BeInAlTeSe₃ in P1
functional: PBE0
calculated smallest direct gap: 2.763 eV

1T-NbTe2 in P-3m1
functional: r2SCAN+D3(BJ)
volume: 26.9 Å³/atom
measured: NbTe2 (C2/m): volume = 26.20 Å³/atom (diffraction)